Compound	Space group	Case	experiment	Theory	Result
C<sub>3</sub>N<sub>3</sub>TaTi<sub>5</sub>	P4mm, tetragonal	-	-	PET-MAD-S 1.6 (machine-learned potential)	lowest optical phonon frequency at Γ (imaginary shown as negative) 97.75 cm-1
CrGe<sub>4</sub>V<sub>3</sub>Zr<sub>4</sub>	C2/m, monoclinic	-	-	PET-OMAD-S (machine-learned potential)	average volume per atom 16.3 Å³/atom
Be<sub>5</sub>CdS<sub>4</sub>Te<sub>2</sub>	P3m1, trigonal	-	-	r2SCAN	mass per unit volume 3.974 g/cc; average nearest-neighbor distance 2.215 Å; lattice parameter a 3.740 Å; c lattice constant 18.66 Å; Be-site bond length averaged over the 4 nearest neighbours 2.278 Å
Sr<sub>2</sub>CuO<sub>3</sub> (distrontium copper trioxide)	Immm, orthorhombic	-1.2% biaxial strain parallel to (001)	unstrained Sr2CuO3 (Immm): optical gap 1.5 eV (roughly, the absorption edge, at an unstated temperature)	EV93	computed energy gap 0.00 eV
ordered ZrSi<sub>1.75</sub>Ge<sub>0.25</sub>	Cm, monoclinic	-	-	r²SCAN+SOC	formation enthalpy -0.65 eV/atom
AgIrS<sub>2</sub>	R-3m, rhombohedral	-	-	LC-ωPBE	computed energy gap 6.86 eV
Ge<sub>2</sub>In<sub>2</sub>S<sub>5</sub>	P-3m1, trigonal	-	-	rVV10	computed energy gap 0.00 eV
SrCaZn	P4/nmm	-	-	r2SCAN	average DOS within approximately ±0.2 eV of the Fermi level 1.051 states/eV per atom
AgCuHgSe<sub>4</sub>Si	I-4, tetragonal	-	-	LDA	lowest optical phonon frequency at Γ (imaginary shown as negative) 27.40 cm-1
SbScSe	P4/nmm, tetragonal	-	-	SOGGA	lowest optical phonon frequency at Γ (imaginary shown as negative) 48.45 cm-1
PbSi<sub>5</sub>Sn<sub>2</sub>	Cmm2, orthorhombic	-	-	PBEsol	average DOS within approximately ±0.2 eV of the Fermi level 0.093 states/eV per atom; VRH shear modulus G 33.58 GPa; aggregate Young's modulus Y (VRH) 85.65 GPa; Poisson's ratio from the Hill-averaged bulk and shear moduli 0.275; speed of sound (longitudinal, polycrystalline) 4.757 km s⁻¹; v<sub>t</sub> (polycrystal) 2.648 km s⁻¹
IrTiZn<sub>2</sub>	F-43m, cubic	-	-	PBEsol	formation enthalpy -0.41 eV/atom
C<sub>2</sub>CsO<sub>2</sub>	C2/m, monoclinic	+1.2% uniaxial deformation along [010]	-	N12-SX	computed minimum vertical band gap 4.356 eV
Sb<sub>2</sub>Se<sub>5</sub>Sn	P1, triclinic	-2.4% equibiaxial strain in (001), other strain components zero	-	evGW@r²SCAN	computed energy gap 2.41 eV
Cu3Au-type MnPt<sub>3</sub>	-	-	-	PBEsol	lowest optical phonon frequency at Γ (imaginary shown as negative) 124.2 cm-1
B<sub>3</sub>CHf<sub>4</sub>	Pm-3m, cubic	-	-	SevenNet-l3i5 (machine-learned potential)	lowest optical phonon frequency at Γ (imaginary shown as negative) 95.23 cm-1